Simulation summary

Q: What does PBE+D3 give for rutile NiF2 (remark: D3 may have made this false)?
A: The local spin moment on Ni is 1.60 Bohr magnetons.
Experimentally, it has an ordered moment of 2 μB (rutile, for Ni).

Q: What does MS2 give for hexagonal NiS?
A: The local spin moment on Ni is 1.28 Bohr magnetons.
Experimentally, NiS (P63/mmc) has an ordered moment of 1.7 μB (NiAs type, for Ni, low-temperature phase, approximate).

Q: What does B3LYP give for MgNi3C [Pm-3m]?
A: The local spin moment on Ni is 0.10 Bohr magnetons.

Task: estimate the HSE06+D3 result for γ′-Ni3Al.
Answer: local spin moment on Ni 0.56 Bohr magnetons
Experiment gives it an ordered moment of 0.075 μB (cubic Cu3Au type (L1_2), for Ni, magnetisation).

Task: estimate the r2SCAN+D3 result for L21 Ni2VGa.
Answer: local spin moment on Ni 0.00 Bohr magnetons and local spin moment on V 0.00 Bohr magnetons

Task: estimate the vdW-DF3-opt2 result for spinel NiCr2O4 [Fd-3m].
Answer: local spin moment on Ni 1.25 Bohr magnetons and local spin moment on Cr 2.22 Bohr magnetons
Measurements on NiCr2O4 (Fddd) find an ordered moment of 1.83 μB (for Ni, 2 K, neutron powder diffraction) and an ordered moment of 1.49 μB (for Cr, 2 K, neutron powder diffraction).

Q: What does optB88-vdW give for Li3NiCoMnO6 [C2]?
A: The local spin moment on Ni is 1.43 Bohr magnetons and the local spin moment on Mn is 2.42 Bohr magnetons.

Task: estimate the revTPSS result for tetragonal Ni3P.
Answer: local spin moment on Ni 0.00 Bohr magnetons